Calculated properties

Neutral interstitial Sn (Snᵢ) in SnSi₄C₅ in I4̄m2 (50-atom cell, from the pure elements) was studied in GGA-PBE (remark: doubtful: it includes the strain energy of another functional's geometry), where its defect formation enthalpy ΔHf equals 11.8 eV.
An atomically thin sheet of GaS (gallium(II) sulfide) in R3̄m (1 layer) was studied in PBE+D4, where its E_vac − E_VBM equals 6.2 eV. When GaS (P63/mmc) is measured, the ionisation energy is 6.5 eV (ultraviolet photoemission in ultrahigh vacuum).
Within GGA-PBE, Mg₅Cd in C2/m is found to have a bulk modulus B0 of 39 GPa.
Within GGA-PBE, NbW(100) in Cmmm (9.7 Å film) is found to have a theoretical VBM–CBM gap of 0.0 eV.
Within GGA-PBE, Ag₂Cd(001) in Immm (18.0 Å film) is found to have a surface energy of 0.8 J/m2.
The (100) surface of PtPd in C2/m (13.7 Å film) was studied in PET-OMAD-S (machine-learned potential), where its surface energy equals 1.6 J/m2.
Within GGA-PBE, Lu₂Sc₃N₅(010) in Immm (6.9 Å film) is found to have a surface energy of 1.2 J/m2.
Within DFT-LDA, Co₃Si₂ in P6̄m2 (remark: doubtful: it includes the strain energy of another functional's geometry) is found to have a formation energy of -0.5 eV/atom.